DFT results

[r2SCAN+rVV10] hydroxylated m-HfO2(-111) surface (OH coverage: 2.3 nm⁻² terminal, 2.3 nm⁻² bridging), band of the Hf-O stretch of OH bonded to Hf (mixed with the torsion of OH bonded to Hf; one mode per cell) at the reacting site before the step O-H* + SiMe2(NMe2)2 → O-SiMe2(NMe2)* + HNMe2, 1.3 nm² per periodic cell (remark: such values missed their lab check in r2SCAN+rVV10): harmonic wavenumber = 536 cm^-1
[GGA-PBEsol] monoclinic (P21/c) ZrO2 with Sc on 6.25% of the cation sites and Nb on 6.25% of the cation sites, stress-free, one quasi-random Zr28Sc2Nb2O64 cell: one third of the trace of the static dielectric tensor at fixed strain = 21.4, lowest principal low-frequency permittivity at constant strain, electronic plus ionic = 17.3, intermediate principal component of the static permittivity tensor (clamped) = 22.5, largest eigenvalue of the static dielectric tensor at fixed strain = 24.5
[optB88-vdW//rev-vdW-DF2] reaction PhEt* + O* → cyclo[C(CHCH3)CHCHCHCHCH]* + OH* on Mo(110), PhEt: ethylbenzene (remark: not checked against measurements): reaction energy E_rxn, non-interacting separate adsorbates = 0.53 eV
[RPBE//rev-vdW-DF2] C2H4* on tetragonal MoSi2(110) (Mo/Si termination) (remark: the same calculation in rev-vdW-DF2 missed its lab check): E_ads (negative if bound) = -0.36 eV, formation energy referenced to gas-phase CH4 and H2 = 2.06 eV
[harmonic transition-state theory on rev-vdW-DF2] reaction cyclo[C(CH2CH3)(SiCl)CHCHCHCH]* → (EtCp)* + SiCl* on Ni/Si-terminated NiSi(010) (axes b < a < c) (remark: this method missed its lab check on barriers): decadic logarithm of the forward rate coefficient in s⁻¹ at 200 °C = 5.9, decadic logarithm of the forward rate coefficient in s⁻¹ at 300 °C = 7.2, decadic logarithm of the forward rate coefficient in s⁻¹ at 400 °C = 8.1, log10 of the backward rate constant in site⁻¹ s⁻¹ at 300 °C and unit coverages = 2.3
[HSE06 on r2SCAN geometries] Si-substituted GaN (P63mc, Ga-site dopant fraction 6.25%, dopant concentration 2.7×10²¹ cm⁻³), periodic neutral impurities, r2SCAN lattice of the undoped host, spin-orbit coupling neglected (remark: not checked against measurements): free-electron count per dopant = 1, computed bandgap of the undoped material = 3.199 eV
[r²SCAN] amorphous InGaZnO4 with a low mass density of 4.75 g cm⁻³, In atom (bonded to 5 O; 3.65 Å from the defect) at an O vacancy holding one H (charge -1; as H on metal; the missing O was bonded to 2 In and 1 Zn; nearest metals In at 1.4 Å, In at 2.4 Å, Zn at 2.6 Å, Ga at 3.1 Å and In at 3.7 Å) (remark: not checked against measurements; a learned potential made the glass; metals trap two of the electrons, and in HSE06 such forms are almost never as stable as charge +1; without the cell's charged background, about 0.2 eV higher per unit of positive charge; with the core hole its sign may differ): initial-state chemical shift of the In 1s binding energy from its mean in the defect-free film = 0.10 eV, defect-induced initial-state shift in the In 1s binding energy of the same atom = -0.06 eV
[r2SCAN+rVV10] zinc blende AlN with Ca on 25% of the cation sites and V on 12.5% of the cation sites, stress-free, one quasi-random Al30Ca12V6N48 cell: Al effective coordination number = 3.8, d_mean(Al), bond length = 1.900 angstrom, V effective coordination number = 3.6, d_mean(V), bond length = 1.814 angstrom, Ca effective coordination number = 3.9, d_mean(Ca), bond length = 2.286 angstrom
[r2SCAN-D4//ωB97X-D3(BJ)] electron ionization of gaseous W(CO)2(PH3) with neutral loss of W(CO)(PH3) to leave CO⁺ and 2 free electrons (remark: not checked against measurements): reaction threshold energy from thermochemistry at 0 K = 16.84 eV
[r2SCAN+rVV10] clean TiN(100) surface with an adsorbed Pt_6 cluster, lowest-energy isomer identified, without surface reaction (remark: this method missed its lab check; a larger cell may hold a lower, longer shape): energy released per atom when isolated adatoms aggregate into the cluster (positive if exothermic) = 0.84 eV, detachment energy of one atom to an isolated adatom = 1.43 eV, E_form per atom (vs. bulk metal) = 0.98 eV, average binding energy per atom of the supported cluster, free-atom reference (positive = bound) = 5.13 eV, energy cost of dividing into two surface-bound clusters with 4 and 2 atoms = 1.55 eV, energy cost of dividing into two surface-bound clusters with 3 and 3 atoms = 1.29 eV
[GGA-PBEsol] (401)-oriented AlNi surface (space group No. 221), unreconstructed vicinal with (100) terraces ending in Al, minimum-energy edge termination in PBEsol with chemical potentials halfway between their limits, least coordinated site 8-coordinate Al, 0.5 Al missing per repeat compared with bulk and terraces (remark: not checked against measurements): work function Φ = 4.20 eV [experiment: AlNi (Pm-3m): work function 4.8 eV (single crystal, (110) face)]
[GGA-PBEsol] ScAl3, A-type step on the (111) surface, L12 structure, unreconstructed, one layer high, from the vicinal (112) surface with terraces 6.7 Å wide, lowest-energy edge termination in PBEsol at midway chemical potentials, whose least coordinated atom is Sc with 7 neighbours, with 0.33 more Sc atoms per period than the crystal and its terraces would have, for the Al atom with 7 neighbours within 3.46 Å: displacement u_⊥ from the bulk lattice site (normal to the vicinal plane, positive outwards) = -0.02 angstrom, average relative bond-length change Δd/d_bulk = -1.6 %
[ωB97M-V//r2SCAN+rVV10] CF2 adsorbed on the hydroxylated monoclinic ZrO2 (-111) surface (4.5 bridging OH/nm²), coverage 0.75 per nm², reacted: split into CHOF (with OH from the surface, on Zr) and F (on Zr), 1 C-F bond opened (remark: not checked against measurements; other products may be lower): reactive adsorption energy E_ads vs. gas-phase adsorbate (more negative = stronger binding) = -1.85 eV
[ωB97M-V//ωB97X-D3(BJ)] gaseous WH2Cl, name: chlorodihydridotungsten: energy of the relaxed cation relative to the cation at the neutral geometry = -0.19 eV, change in anion energy upon geometry optimization from the neutral structure = -0.44 eV
[LAK on r2SCAN geometries] amorphous 2:3:1 indium-gallium-zinc oxide, O atom (bonded to 1 In, 1 Ga and 1 Zn at 1.80 to 2.13 Å), non-defective cell, melt-quench realization 1 (remark: such values missed their lab check; a learned potential made the glass): C_Q(¹⁷O) = -4.68 MHz
[optB88-vdW//rev-vdW-DF2] AlHCl2* dissociation to AlCl2* + H* on the IrAl(110) surface exposing both Al and Ir (remark: the same calculation in rev-vdW-DF2 missed its lab check): TS energy vs. gas-phase reactant = -2.76 eV
[r2SCAN-D4//ωB97X-D3(BJ)] I⁺ fragment ion production via e⁻ + PtI3 → PtI2 + I⁺ + 2e⁻ in the gas phase (remark: not checked against measurements; includes a large, rough spin-orbit shift): reaction threshold energy from thermochemistry at 0 K = 11.81 eV
[LAK ΔSCF on r2SCAN geometries] amorphous In-Zn mixed oxide with a molar In-to-Zn ratio of 1:1, O atom (of those within 4 Å) whose 1s level changes most at interstitial H (charge -1) (remark: not checked against measurements; a learned potential made the glass; some sites may ionize in a larger cell; some sites include a lasting rearrangement of the glass; most sites probably have a lower form): 1σ spread of the O 1s core-level binding-energy shift over 16 sites = 0.33 eV
[GGA-PBEsol] anatase TiO2 with 1 Pb for Ti and 1 O vacancy in 8 formula units, lowest arrangement found, stress-free (remark: the same calculation in r2SCAN+rVV10 missed its lab check; the rutile cell is partly reconstructed; the anatase cell is partly reconstructed; these methods wrongly put other TiO2 phases below rutile): E_rel (rutile reference) = -42.7 meV per formula unit
[r2SCAN-D4//ωB97X-D3(BJ)] gas-phase MoOCl3···AlI3 adduct formed prior to ligand exchange to MoOCl2I and AlClI2, 2S+1 = 2 (remark: not checked against measurements): enthalpy relative to the separated reactants at 298 K = -97.6 kJ/mol
[LC-ωPBE-D3(BJ)/SMD//B3LYP-D4] Si–N bond rupture upon H3PO4 attack on the silicon nitride model compound SiH(OH)2-NHSiH3 in aqueous media, plus 3 explicit H2O, etchant conc. 1 M, proceeding associatively (remark: this method missed its lab check; ωB97M-V's Si-N barriers are far below those from measured etch rates): ΔG‡ at 25 °C (maximum rise in G from the reactants or any prior minimum) = 40.9 kJ/mol, lg(k/s⁻¹) per bond from Eyring theory at 25 °C and c(etchant) = 1 mol/L = 5.6
[HSE] Si, Sb-B pair (SbSi–BSi), most stable configuration of each charge state: ΔE^f (q = 0, hydrostatic, ΔV/V_0 = -1.5%) = -57 meV, ΔE^f (q = 0, hydrostatic, ΔV/V_0 = +1.5%) = 54 meV, ΔE_f at -2% biaxial strain in the (001) plane, lowest-energy defect orientation, q = 0 = -96 meV, ΔE_f at +2% biaxial strain in the (001) plane, lowest-energy defect orientation, q = 0 = 88 meV, change in defect formation energy at -1% strain under uniaxial stress along [110] for charge state 0, most favorable orientation = -27 meV, change in defect formation energy at +1% strain under uniaxial stress along [110] for charge state 0, most favorable orientation = 16 meV
[r²SCAN] Al3Ti (space group I4/mmm), free-standing 0.79 nm diameter [100] nanowire, D022 structure, 12 atoms per repeat, as Al9Ti3, 300 K, current along the wire (remark: not checked against measurements; magnetic here, unlike the bulk, perhaps spuriously): ballistic conductance = 1.57 G₀, specific ballistic conductance G_b/A = 0.248 ×10¹⁵ S/m², ballistic conductance per unit area normalised by its bulk value = 0.450, conductivity normalised by its bulk value at the same constant τ = 0.285, majority-spin fraction of the ballistic conductance = 32 %
[r2SCAN+rVV10] clean Ru(0001), HfCl4 adsorbed on a full inhibitor layer of butylamine (bound by BuNH2 → C4H10N* + ½ H2; 2.5 per nm²), in-plane cell area 1.57 nm² (remark: not checked against measurements): molecular ΔE_ads (negative for binding) = -1.03 eV